Computed values

r2SCAN meta-GGA predicts that the PrGeSi (112) surface (Imma, #74) has a work function Φ of 3.92 eV.
HSE06 hybrid DFT predicts that TiNb3O6 (R-3, #148) has a computed direct band gap of 1.53 eV and a computed E_g (with SOC) of 1.36 eV.
HSE06 hybrid DFT predicts that CaZnS2 (Pmn21, #31) has a computed direct band gap of 2.92 eV.
r2SCAN meta-GGA predicts that SrZn5 (P6/mmm, #191) has an enthalpy of formation of -0.23 eV atom⁻¹.
HSE06 hybrid DFT predicts that ordered Bi2Te1.5S1.5 (R3m, #160) has a computed energy band gap of 0.66 eV. When Bi2Te1.5S1.5 (alloy, R-3m) is measured, the band gap is 0.2 eV (ARPES at 10-80 K).
Boltzmann equation in r2SCAN predicts that K3Cu3As2 (R-3m, #166) has a mode-averaged phonon linewidth normalized by frequency at 300 K with the r2SCAN meta-GGA of 8.5 %.
ensemble Monte Carlo (on r2SCAN's valleys corrected by HSE06) predicts that Ca4ZnO5 (I4) has a drop in electron drift velocity from its peak to its value at twice the peak field of 22 %, a maximum electron drift velocity of 1.61 10⁷ cm/s, an E-field to attain 90% of max. electron velocity of 550 kV/cm, a Monte Carlo electron mobility along the field of 77 cm²/(V s), a field E_peak of maximum electron drift velocity of 780 kV/cm and a mean electron energy ⟨E⟩ (F = 300 kV/cm) of 0.067 eV.
HSE06 hybrid DFT predicts that V2SiO5 (I41/amd, #141) has a computed direct band gap of 3.08 eV.